Simulation summary

We ran DFT (r2SCAN) on rhombohedral La2Hg6Cd8Zn3 (R-3m) and found that its density is 10.33 g/cc, its energy relative to competing phases is 51 meV/atom, its E_coh per atom is 1.45 eV per atom and its DOS(EF) is 0.29 per eV per atom. When TiGe2TeF6 (Amm2) is calculated with r2SCAN+D4, the formation energy from the elements is -2.40 eV per atom. When BeWN2 (R3m) is calculated with DFT (r2SCAN), the density is 10.34 g/cc and the E_coh per atom is 6.25 eV per atom. We ran r2SCAN with independent particles and HSE06's gap, where absorption reaches 1 per μm on tetragonal K2Na3LiSb2 (P-4m2) (gap: HSE06, wavelength: 589, thickness: 500) and found that its threshold energy hν for an absorption coefficient of 1 per micron is 1.65 eV. When TlLuF6 (R-3) is calculated with DFT (r2SCAN), the net spin moment is 0.00 μB/atom. We ran r2SCAN+rVV10 on trigonal ScGeS3 (P-31m) and found that its volume per atom is 22.0 Å3/atom. When Cs2Ag2Cl (I4/mmm) (no spin) is calculated with vdW-DF3-opt2, the volume per atom is 32.2 Å3/atom. When rhombohedral IrTe6I3 (R-3c) is calculated with r2SCAN+D4, the CBM effective mass is 0.30 m0. We ran r2SCAN+rVV10 on orthorhombic Rb2Pt3Te4 (Fmmm) and found that its calculated bandgap energy is 0.85 eV. When CsSrAs (Pnma) is calculated with r2SCAN+rVV10, the pressure dependence of the mean index of refraction d⟨n⟩/dP is 11.62 10⁻³ per GPa, the largest stress-optical coefficient is 18.08 per TPa, the maximum acousto-optic figure of merit M2 for longitudinal waves is 9.60 10⁻¹⁵ s³/kg and the maximum Brillouin figure of merit n⁷p²/(ρv) is 165.7 10⁻⁹ m² s/kg. We ran DFT (r2SCAN) on Sr3Al2Ge2 (Immm) and found that its net spin moment is 0.00 μB/atom. Experiment gives Na2B4O7 (P-1) a volume of 11.34 Å³/atom (298 K, diffraction). We ran r2SCAN+rVV10 on α-Na2B4O7 (P-1) and found that its volume per atom is 10.9 Å3/atom. When CaRh6P4 (P-6m2) is calculated with DFT (PBE), the volume per atom is 14.3 Å3/atom. When Ba3TlH (Pm-3m) is calculated with DFT (r2SCAN), the density is 5.79 g/cc, the energy relative to competing phases is 85 meV/atom, the E_coh per atom is 2.46 eV per atom and the DOS(EF) is 0.37 per eV per atom. We ran DFT (PBEsol) on tetragonal K2Ir4BP3 (P4mm) and found that its volume per atom is 19.1 Å3/atom. Measurements on RhSi (P21/c) find a volume of 13.04 Å³/atom (diffraction). We ran DFT (r2SCAN) on MnP-type RhSi and found that its volume per atom is 13.7 Å3/atom.